Calculated properties

Compound  Space group  System  Theory  Remark  Result  experiment
antifluorite magnesium stannide (110) surface  Fm$\bar{3}$m, cubic  7.1 Å thick film  SevenNet-0 (machine-learned potential)  -  surface formation energy 0.59 J/m²  -
MoRh  R-3m  neutral Rh-on-Mo antisite, under -1% of biaxial strain in the (0001) plane ({111} on the underlying cubic axes), 32-atom cell  DFT-r2SCAN  -  electronic DOS in a window of about ±0.4 eV centered on the Fermi energy 0.920 states/eV per atom  -
cubic perovskite STO  -  neutral titanium-on-strontium antisite defect (Ti$_\text{Sr}$), pure-element reservoirs, 40-atom supercell  revPBE  doubtful: it includes the strain energy of another functional's geometry  E$_{form}$ 4.39 eV  -
Hg$_2$ZnTeS$_2$ (100) surface  Imm2, orthorhombic  8.6 Å thick film  DFT-r2SCAN  -  surface formation energy 0.22 J/m²  -
Co3CuAg2Sn2  Pmm2  -  DFT-PBEsol  -  electronic DOS in a window of about ±0.4 eV centered on the Fermi energy 0.960 states/eV per atom; electron spin polarization in an energy window around E$_F$ -52.50 %; largest local magnetic moment (spin contribution) 1.180 Bohr magnetons  -
CdZnGeO$_4$  Pmma, orthorhombic  -  DFT-PBE  -  electron effective mass m* 0.16 m_e  -
NbMoAl$_{10}$  R$\bar{3}$, rhombohedral  -  SCAN  -  electronic DOS in a window of about ±0.4 eV centered on the Fermi energy 0.210 states/eV per atom  -
Pb2ZrTiO6  P4mm  -  DFT-PBEsol  -  a 5.634 angstrom; c-axis lattice parameter 4.265 angstrom  -
Al2SeS  P-6m2  neutral Al-on-Se antisite, 32-atom cell, from the pure elements  DFT (LDA)  doubtful: it includes the strain energy of another functional's geometry  E$_{form}$ 4.02 eV  -
NbMo$_2$ (10$\bar{1}$0) surface  P$\bar{3}$m1, trigonal  7.7 Å thick film  DFT-r2SCAN  -  work function Φ 4.01 eV  -
Ta$_3$NbC$_4$  C2/m, monoclinic  -  PET-MAD-S 1.6 (machine-learned potential)  -  formation enthalpy -0.73 eV atom⁻¹  -
In7AlP2As6  Pm  -  DFT-PBE  -  a 8.603 angstrom; b lattice parameter 4.290 angstrom; c-axis lattice parameter 12.13 angstrom; lattice parameter β (conventional cell) 90.00 degrees  -
P  -  Sb substituting for P in a sheet, 12.5% Sb  DFT (LDA)  doubtful  valence band maximum below the vacuum level 6.13 eV  -
Ga$_3$AlO$_6$  Cm, monoclinic  tin-on-gallium substitution (Sn$_\text{Ga}$) (site 3 of 3), sublattice concentration 1/9  PBE+D3(BJ)  doubtful  cell spin magnetic moment 0.229 Bohr magnetons; largest local magnetic moment (spin contribution) 0.070 Bohr magnetons  -
SnSi$_3$CGe$_3$ (010) surface  Cm, monoclinic  9.5 Å thick film  DFT-PBE  -  average distance from each atom to its closest neighbor 2.195 angstrom; height difference between the highest and lowest nuclei in the film 8.652 angstrom; separation of the closest pair of atoms 1.792 angstrom  -
4H-elemental silver  -  -  DFT-PBEsol  -  electronic DOS in a window of about ±0.4 eV centered on the Fermi energy 0.264 states/eV per atom; Γ-point frequency of the computational cell's topmost phonon branch 194.2 1/cm  -
CsCdBr3  P63/mmc  (10-10) surface, 19.8 Å film  r²SCAN+D4  doubtful: it includes the strain energy of another functional's geometry  surface formation energy 0.13 J/m²  -
SnPbSSe (11$\bar{2}$0) surface  P3m1, trigonal  8.1 Å thick film  WC  doubtful: the cells may differ in a second way, such as a distortion that only some of them made, so their differences needn't come from the stated change  conduction band minimum below the vacuum level 3.81 eV  -
W$_3$Ge$_2$Si$_4$ (001) surface  C2/m, monoclinic  13.7 Å thick film  DFT-PBEsol  -  work function Φ 4.46 eV  -
Hf$_4$PtS$_8$Se$_2$  Cm, monoclinic  -  PET-MAD-S 1.6+D3(BJ) (machine-learned potential)  without LO-TO splitting  highest Γ-point phonon frequency 330 1/cm  -
MgSnSiO$_5$  Amm2, orthorhombic  -  DFT-r2SCAN  -  formation enthalpy -2.36 eV atom⁻¹  -
TiGeSi  C2/c  (001) surface, 10.9 Å film  DFT-PBEsol  -  electronic DOS in a window of about ±0.2 eV centered on the Fermi energy 0.682 states/eV per atom  -
InGaN$_2$ (11$\bar{2}$0) surface  R3m, rhombohedral  8.5 Å thick film  vdW-DF-cx  doubtful: it includes the strain energy of another functional's geometry  surface formation energy 1.57 J/m²  -
VMn2Al  Fm-3m  -  DFT-r2SCAN  doubtful  a 6.059 angstrom  a = 5.897 Å